According to HSE, Sb2AsS2 (space group C2/m) has a theoretical E_g^dir of 0.88 eV.
At the HSE level, As2Te2S (space group R-3m) shows a theoretical E_g^dir of 1.07 eV.
At the HSE level, half-Heusler LuPdSb (space group F-43m) shows a theoretical E_g^dir of 1.08 eV.
According to HSE, Zn5In2S8 (space group I-4m2) has a theoretical E_g^dir of 2.64 eV. In experiments on Zn5In2S8 (P3m1), the band gap is 2.88 eV (powder, diffuse reflectance).
At the HSE level, perovskite LaLuO3 shows a theoretical E_g^dir of 6.33 eV and a theoretical band gap including spin-orbit coupling of 6.30 eV. Experiment gives it an optical gap of 5.6 eV (perovskite) and an optical gap of 5.6 eV (at an unstated temperature, on a single crystal).
At the HSE level, AgCd2InS4 (space group I-42m) shows a theoretical E_g^dir of 1.76 eV.
According to HSE, Pr2O2(CO3) (space group Fmm2) (remark: 4f levels left out) has a theoretical E_g^dir of 5.90 eV and a theoretical band gap including spin-orbit coupling of 5.86 eV.
At the r²SCAN level, In3PTe3 (space group Pmn2_1) shows a theoretical E_g^dir of 0.20 eV.
At the r2SCAN+rVV10 level, defect chalcopyrite HgGa2Se4 shows a theoretical E_g^dir of 1.41 eV. In the lab, it shows a smallest direct gap of 1.95 eV (thiogallate, 300 K, optical).
According to HSE, Ag2CdSiSeS3 (space group Cm) has a theoretical E_g^dir of 2.04 eV.
According to HSE, AgIn2AsS2 (space group I-4m2) has a theoretical E_g^dir of 0.80 eV, a density of 5.07 g cm⁻³ and an energy relative to competing phases of 27 meV/atom.
According to HSE, Cd4ZnSe5 (space group I-4) has a theoretical E_g^dir of 1.62 eV and a theoretical band gap including spin-orbit coupling of 1.48 eV.
At the HSE level, YAP (YAlO3) shows a theoretical E_g^dir of 7.36 eV.
At the HSE level, MgTa2O6 (space group Pbcn) shows a theoretical E_g^dir of 5.94 eV, a density of 7.83 g cm⁻³ and an energy relative to competing phases of -39 meV/atom. Measurements on MgTa2O6 (P42/mnm) find a band gap of 4.28 eV (absorption edge in optical transmission).
According to B3LYP, orthorhombic perovskite BaPbO3 has a theoretical E_g^dir of 0.82 eV, a theoretical band gap including spin-orbit coupling of 0.80 eV, a density of 8.05 g cm⁻³ and an energy relative to competing phases of 0 meV/atom. In experiments on BaPbO3 (perovskite type), the density is 8.352 g/cm³ (X-ray cell volume).
According to HSE, Be2TeS (space group I-42d) has a theoretical E_g^dir of 2.97 eV, a density of 4.11 g cm⁻³ and an energy relative to competing phases of 70 meV/atom.
At the HSE level, Cu2ZnSnTe2S2 (space group C2) shows a theoretical E_g^dir of 0.92 eV, a theoretical band gap including spin-orbit coupling of 0.81 eV, a density of 5.40 g cm⁻³ and an energy relative to competing phases of 45 meV/atom.
At the r2SCANh level, Ag2HgGeSe4 (space group I-42m) shows a theoretical E_g^dir of 0.50 eV, a density of 6.31 g cm⁻³ and an energy relative to competing phases of 6 meV/atom.
At the r2SCAN+rVV10 level, double perovskite Bi2NiMnO6 (space group P2_1/c) shows a theoretical E_g^dir of 1.25 eV.
According to HSE, Ag4Bi2O5 (space group Pnna) has a theoretical E_g^dir of 3.01 eV, a density of 8.03 g cm⁻³ and an energy relative to competing phases of 10 meV/atom.
At the HSE level, Cs2Cu2TiSe4 (space group P4_2/mcm) shows a theoretical E_g^dir of 2.70 eV.
According to HSE, In2SiS3 (space group P-1) has a theoretical E_g^dir of 2.08 eV.
At the HSE level, Y2HgO4 (space group P-3m1) shows a theoretical E_g^dir of 3.84 eV and a theoretical band gap including spin-orbit coupling of 3.58 eV.
According to HSE, ZrGe2O6 (space group P-31m) has a theoretical E_g^dir of 5.49 eV.
According to HSE, CaSn2P2 (space group P63/mmc) has a theoretical E_g^dir of 1.62 eV.
According to r2SCANh, NiTe2O5 (space group Pnma) has a theoretical E_g^dir of 3.79 eV, a density of 5.73 g cm⁻³ and an energy relative to competing phases of 9 meV/atom. Measurements on NiTe2O5 (Pnma) find a density of 5.71 g/cm³ (single crystal).
According to HSE, Al4C3 (space group P6_3mc) has a theoretical E_g^dir of 2.56 eV, a density of 2.99 g cm⁻³ and an energy relative to competing phases of 8 meV/atom. Measurements on Al4C3 (phase not stated) find a density of 2.95 g/cm³ (298 K, hexagonal).
According to HSE, AgZn2AlTe4 (space group I-42m) has a theoretical E_g^dir of 1.98 eV, a theoretical band gap including spin-orbit coupling of 1.73 eV, a density of 5.39 g cm⁻³ and an energy relative to competing phases of 5 meV/atom.
At the HSE06+D3 level, Ti(NO3)4 (space group P21/c) shows a theoretical E_g^dir of 4.80 eV, a density of 2.18 g cm⁻³ and an energy relative to competing phases of -41 meV/atom. Experiment gives Ti(NO3)4 (P21/c) a density of 2.16 g/cm³.
At the r²SCAN level, fergusonite LuTaO4 (space group C2/c) shows a theoretical E_g^dir of 4.76 eV.
According to HSE, InAlO3 (space group P6_3/mmc) has a theoretical E_g^dir of 4.44 eV, a density of 5.83 g cm⁻³ and an energy relative to competing phases of 36 meV/atom.
According to r2SCAN+rVV10, Tl3NbSe4 (space group I-43m) has a theoretical E_g^dir of 2.18 eV.